ordered Mg0.25Hg0.5Zn0.25Te [P-4m2] (cell parameters taken from CdHg2ZnTe4) was studied in r2SCAN, where its shear modulus (Hill average) equals 15.66 GPa, its Young's modulus (Hill average) equals 41.49 GPa, its elastic constant C11 equals 65.13 GPa, its elastic constant C12 equals 20.33 GPa and its elastic constant C13 equals 32.77 GPa. Si2H2Cl4 [P21/c] (+0.5% uniaxial strain along [001]) was studied in HSE06 (remark: doubtful), where its hole mass (harmonic mean over directions) equals 6.807 m_e. NiRuCu3 [Imm2] was studied in r2SCAN, where its density equals 9.915 g/cm³, its mean distance to the nearest neighbour equals 2.504 Å, its lattice constant a equals 2.525 Å, its lattice constant b equals 3.639 Å, its lattice constant c equals 12.77 Å and its mean distance from the Ru site to its 12 nearest neighbours equals 2.564 Å. Ag7Ga [Pmmm] was studied in PBEsol, where its bulk modulus equals 114 GPa. CsRbSn2O3 [R-3m] was studied in r2SCAN, where its theoretical band gap equals 1.40 eV. PtCu [Cmmm] was studied in PBEsol, where its energy of formation equals -0.10 eV/atom. Pb4SnSTe4 [I4mm] was studied in PET-OMat-S (machine-learned potential) (remark: without LO-TO splitting), where its top optical phonon equals 195 cm-1. B2Al5As4Bi3 [R3m] was studied in PET-OMat-S (machine-learned potential), where its energy of formation equals 0.14 eV/atom. PrTiGe [P4/nmm] (biaxially strained by +1.6% in the (100) plane) was studied in PBEsol (remark: doubtful), where its net moment equals 0.75 μB/atom. Within PET-MAD-S 1.6 (machine-learned potential), ordered Zn0.8Cd0.2S0.6Se0.4 [R3m] is found to have a lowest optical phonon at the zone centre (negative if imaginary) of -82.77 cm⁻¹. HfTiNbSn [P4mm] (+1.6% biaxial strain in the (001) plane) was studied in PET-OMAD-S (machine-learned potential), where its energy relative to the unstrained cell equals 5.566 meV/atom and its mean in-plane stress, positive in tension equals 2.913 GPa. MoNb2Se3Te3 [P3m1] was studied in r2SCAN+rVV10, where its density equals 6.866 g/cm³, its mean distance to the nearest neighbour equals 2.670 Å, its lattice constant a equals 3.538 Å, its lattice constant c equals 20.11 Å and its mean distance from the Nb site to its 6 nearest neighbours equals 2.653 Å. Fe7Al2 [P-3m1] (under 10 GPa) was studied in r2SCAN, where its net moment equals 1.77 μB/atom. Within rSCAN, B2 RhFe (cell parameters taken from RhGa) is found to have a density of states within about 0.2 eV of the Fermi level of 0.882 states/eV per atom, a mean Fermi velocity of 3.156 10⁵ m/s, a spin polarisation near the Fermi level of -82.72 % and a largest spin moment on one atom of 3.378 μB. In experiments on unstrained RhFe (CsCl structure, Pm-3m), the ordered moment is 3 μB (for Fe, neutron scattering). Within SCAN, Ir2SnB2 [I4/mmm] is found to have a theoretical band gap of 0.00 eV. Within rVV10, C2H10N2OTe3W [P2_1/c] (remark: without LO-TO splitting) is found to have a top optical phonon of 3144 cm-1. Within PBEsol, Ti3B2O [Immm] is found to have a density of states within about 0.4 eV of the Fermi level of 0.256 states/eV per atom and an energy relative to the C2/m order of -21.83 meV/atom. Within LAK, PdAs2O6 [P-31m] (-1% biaxial strain in the (10-10) plane) is found to have a density of states within about 0.2 eV of the Fermi level of 0.446 states/eV per atom. NpOI [P4/nmm] was studied in LDA+U, where its net moment equals 1.33 μB/atom. Al4CO4 [Cmc2_1] was studied in PBEsol+D3(BJ), where its theoretical smallest direct gap equals 3.955 eV. Within GFN1-xTB (tight binding), CsCl-type PbTe (under 1.5 GPa) is found to have a volume of 25.2 Å³/atom. Experimentally, PbTe (Fm-3m) at ambient pressure has a volume of 33.61 Å³/atom (298 K, diffraction). Within r2SCAN+rVV10, Ir2Rh3Pt2 [C2/m] (remark: doubtful: it includes the strain energy of another functional's geometry) is found to have an energy of formation of 0.00 eV/atom. AuIn2Bi [R3m] was studied in SevenNet-0 (machine-learned potential), where its shear modulus (Hill average) equals 5.04 GPa, its Young's modulus (Hill average) equals 14.55 GPa, its elastic constant C11 equals 52.37 GPa, its elastic constant C12 equals 41.88 GPa, its elastic constant C13 equals 38.97 GPa and its elastic constant C33 equals 42.54 GPa. Mn2PdNi6 [C2/m] was studied in SevenNet-0 (machine-learned potential), where its shear modulus (Hill average) equals 48.22 GPa, its Young's modulus (Hill average) equals 131.0 GPa, its Poisson's ratio (Hill average) equals 0.358, its longitudinal speed of sound in a polycrystal equals 4.952 km/s, its transverse speed of sound in a polycrystal equals 2.328 km/s and its elastic Debye temperature equals 342.8 K. MoNi2Ag [P4/mmm] was studied in PBEsol, where its volume equals 13.1 Å³/atom. Within SevenNet-0 (machine-learned potential), Co3CuAl3 [R3m] is found to have an energy of formation of -0.08 eV/atom. Within PBEsol, YbIn2O4 [C2/m] (remark: doubtful: it relaxed to a cell whose proportions differ from the given one's by over 8%) is found to have a volume of 14.4 Å³/atom. Within PBEsol, AuCu4Ni2 [P-1] is found to have a density of states within about 0.2 eV of the Fermi level of 0.531 states/eV per atom, a shear modulus (Hill average) of 58.79 GPa, a Young's modulus (Hill average) of 159.6 GPa, a Poisson's ratio (Hill average) of 0.357, a longitudinal speed of sound in a polycrystal of 4.827 km/s and a transverse speed of sound in a polycrystal of 2.274 km/s. Sc4GaC2Sb [P-6m2] was studied in LDA, where its energy of formation equals -0.74 eV/atom. Co6PtPd [P4/mmm] (+2.4% [110] uniaxial strain) was studied in LDA, where its theoretical band gap equals 0.00 eV. Within r2SCAN, Lu4ScTl5 [P4/mmm] is found to have a volume of 24.9 Å³/atom. Within AM05, Nb2MoRu4Ag [P4/mmm] is found to have a volume of 15.0 Å³/atom.